Computed values

Q: What does r2SCAN give for L10 AuCu (+2% uniaxial strain along [110])?
A: The mean atomic volume is 14.5 Å³ per atom.
Measurements on unstrained AuCu (P4/mmm) find a volume of 14.39 Å³/atom (diffraction).

Task: estimate the PBEsol result for tetragonal Si1 Ta1 [I41/amd, no. 141].
Answer: mean atomic volume 15.2 Å³ per atom

Task: estimate the r²SCAN+rVV10+SOC result for orthorhombic Br3 Cl1 I2 Rb2 Zr1 [Fmm2, no. 42].
Answer: mean atomic volume 35.6 Å³ per atom

Task: estimate the PBEsol result for monoclinic Ba1 Bi2 O2 Sr1 Te3 [Cm, no. 8].
Answer: mean atomic volume 28.5 Å³ per atom

Task: estimate the PET-OMAD-S (machine-learned potential) result for triclinic As2 S5 Se1 Sn3 [P1, no. 1] (+0.5% biaxial strain in the (010) plane).
Answer: mean atomic volume 25.0 Å³ per atom

Q: What does HSE06 give for R-niobium pentoxide (-3% uniaxial strain along [001])?
A: The mean atomic volume is 13.6 Å³ per atom.
As measured, unstrained Nb2O5 (C2/m) has a volume of 14.64 Å³/atom (diffraction).

Task: estimate the WC result for monoclinic Ba2 Li2 S5 Zr1 [C2/m, no. 12] (-1% biaxial strain in the (001) plane).
Answer: mean atomic volume 22.6 Å³ per atom

Q: What does HSE12s give for rhombohedral Al1 Fe2 La1 [R-3m, no. 166] (remark: doubtful: the cell isn't fully relaxed)?
A: The mean atomic volume is 22.9 Å³ per atom.

Task: estimate the r2SCAN result for orthorhombic Pt2 Ru1 [Cmcm, no. 63].
Answer: mean atomic volume 14.7 Å³ per atom

Task: estimate the r²SCAN+D3(BJ) result for rhombohedral Lu2 N1 [R-3m, no. 166].
Answer: mean atomic volume 18.4 Å³ per atom

Q: What does r2SCAN give for Al4CO4 [Cmc21] (+2.25% uniaxial strain along [001])?
A: The mean atomic volume is 12.5 Å³ per atom.
Measurements on unstrained Al4CO4 (Cmc21) find a volume of 12.46 Å³/atom (diffraction).

Task: estimate the HSE06 result for rhombohedral Na2 O6 Te1 Ti1 [R3, no. 146].
Answer: mean atomic volume 12.4 Å³ per atom